Within PET-OMat-S (machine-learned potential), tetragonal AlGa2NP2 [I-4m2] is found to have a mean atomic volume of 17 Å^3/atom.
orthorhombic ordered CaCu4Sb1.5As0.5 [Amm2] was studied in PET-OMat-S (machine-learned potential), where its mean atomic volume equals 18 Å^3/atom.
BaC2 [C2/c] was studied in HSE, where its mean atomic volume equals 23 Å^3/atom.
Within r²SCAN, tetragonal ZnRhRuTi [P4mm] is found to have a mean atomic volume of 14 Å^3/atom.
orthorhombic Ga4Cu4Y3 [Immm] was studied in PET-MAD-S 1.6 (machine-learned potential), where its mean atomic volume equals 18 Å^3/atom.
Within rigid-ion Morse (force field), monoclinic ordered Mg0.5Zn0.5Si0.5Ge0.5O3 [Cm] is found to have a mean atomic volume of 9 Å^3/atom.
orthorhombic ordered PbSn4Se0.5S0.5Te4 [Cmmm] was studied in GGA-PBEsol, where its mean atomic volume equals 30 Å^3/atom.
MgCdRh8Zn4Ge2 [I4/mmm] was studied in HSE12s, where its mean atomic volume equals 14 Å^3/atom.
monoclinic Ga2IrSr2 [C2/m] was studied in PET-OMat-S (machine-learned potential), where its mean atomic volume equals 26 Å^3/atom.
NbCoSi [P4/nmm] was studied in GGA-PBEsol, where its mean atomic volume equals 13 Å^3/atom.
Within GGA-PBEsol, UPt3 [P63/mmc] is found to have a mean atomic volume of 17 Å^3/atom. Experimentally, it has a volume of 17.62 Å³/atom (diffraction).
Within GFN1-xTB (tight binding), rhombohedral GaAl3As3Bi [R3m] is found to have a mean atomic volume of 26 Å^3/atom.
VCr [Imma] was studied in r²SCAN, where its mean atomic volume equals 12 Å^3/atom.
tetragonal Sn4CoFe [I422] was studied in PET-OMat-S (machine-learned potential), where its mean atomic volume equals 19 Å^3/atom.
rhombohedral ordered Si0.5Ge0.5SbSe3 [R3] was studied in PET-OMat-S+D3(BJ) (machine-learned potential), where its mean atomic volume equals 26 Å^3/atom.
Within GGA-PBEsol, orthorhombic Ga2AlZn3Au6Sr3 [F222] is found to have a mean atomic volume of 21 Å^3/atom.
Within r²SCAN, monoclinic ordered ZnSe0.25Te0.5S0.25 [Cm] is found to have a mean atomic volume of 24 Å^3/atom.
Ti3Ta3Ge4 [Amm2] was studied in GGA-PBEsol, where its mean atomic volume equals 16 Å^3/atom.
triclinic BiSn3Au3Sb2 [P1] was studied in r²SCAN, where its mean atomic volume equals 26 Å^3/atom.
Within SevenNet-l3i5 (machine-learned potential), HfPt3Pd4 [Immm] is found to have a mean atomic volume of 16 Å^3/atom.
Within HSE, Al4SnSiTe2 [I-4] is found to have a mean atomic volume of 28 Å^3/atom.
tetragonal Cu2RhTi [I4/mmm] was studied in MACE-MPA-0 (machine-learned potential), where its mean atomic volume equals 13 Å^3/atom.
Within GGA-PBEsol, monoclinic Ta6NbHfC4 [Cm] is found to have a mean atomic volume of 14 Å^3/atom.
Within PET-OMat-S (machine-learned potential), In3Ga3Al2P2As6 [C2] is found to have a mean atomic volume of 25 Å^3/atom.
Within r2SCAN+D3(BJ), monoclinic NbHf4C2N3 [Cm] is found to have a mean atomic volume of 12 Å^3/atom.
Ca2Pb4Te3Se3 [Pmmm] was studied in HSE, where its mean atomic volume equals 31 Å^3/atom.
trigonal MoBaSbO6 [P312] was studied in r2SCAN+D3(BJ)-ATM, where its mean atomic volume equals 15 Å^3/atom.
Within r²SCAN, monoclinic Rh4YCe3P4 [C2] is found to have a mean atomic volume of 19 Å^3/atom.
monoclinic ZrMg2O4 [C2/m] was studied in r²SCAN, where its mean atomic volume equals 13 Å^3/atom.
triclinic Pd3Co3Fe2 [P-1] was studied in MACE-MPA-0 (machine-learned potential), where its mean atomic volume equals 13 Å^3/atom.
hexagonal Co2NiGe2 [P-6m2] was studied in r2SCAN+rVV10 (remark: not the ground state), where its mean atomic volume equals 13 Å^3/atom.
Within HSE, Ca5S4Se [C2/m] is found to have a mean atomic volume of 24 Å^3/atom.